{"compound": "SbInSe3", "space_group": "P2_1/m, #11", "method": "GGA-PBEsol", "remark": "doubtful", "static dielectric constant ε0": 55}
{"compound": "LaOBr", "space_group": "P4/nmm", "method": "r²SCAN", "static dielectric constant ε0": 15, "measured": "LaOBr (tetragonal layered, P4/nmm): static permittivity 9 (nanostructure, along c, 300 K, Dirac point shift in dual-gated graphene field-effect devices)"}
{"compound": "Y2SeH4", "space_group": "R-3m, #166", "method": "r²SCAN+D3(BJ)", "static dielectric constant ε0": 16}
{"compound": "SrCa2F6", "space_group": "P-31m", "method": "LDA", "static dielectric constant ε0": 10}
{"compound": "RbKAu2C4", "space_group": "P-4m2", "method": "LDA", "static dielectric constant ε0": 9}
{"compound": "Na2CdCl4 (sodium cadmium chloride)", "space_group": "Cmmm, #65", "method": "r²SCAN+D4", "static dielectric constant ε0": 5}
{"compound": "LiBSe2", "space_group": "I-42d, #122", "system": "at 4.5 GPa", "method": "GGA-PBEsol", "static dielectric constant ε0": 8}
{"compound": "K2SCl4IBr", "space_group": "I4, #79", "method": "r²SCAN", "static dielectric constant ε0": 10}
{"compound": "Ca2MgSbAs", "space_group": "Cmc2_1, #36", "method": "GGA-PBEsol", "remark": "doubtful", "static dielectric constant ε0": 20}
{"compound": "OsSi4P4", "space_group": "P1", "system": "+1.5% uniaxial strain along [010]", "method": "GGA-PBEsol", "static dielectric constant ε0": 19}
{"compound": "PNO", "space_group": "I212121", "method": "GGA-PBEsol", "static dielectric constant ε0": 6}
{"compound": "rock-salt BaSe", "space_group": "Fm-3m", "method": "GGA-PBEsol", "static dielectric constant ε0": 14, "measured": "static permittivity 10.7"}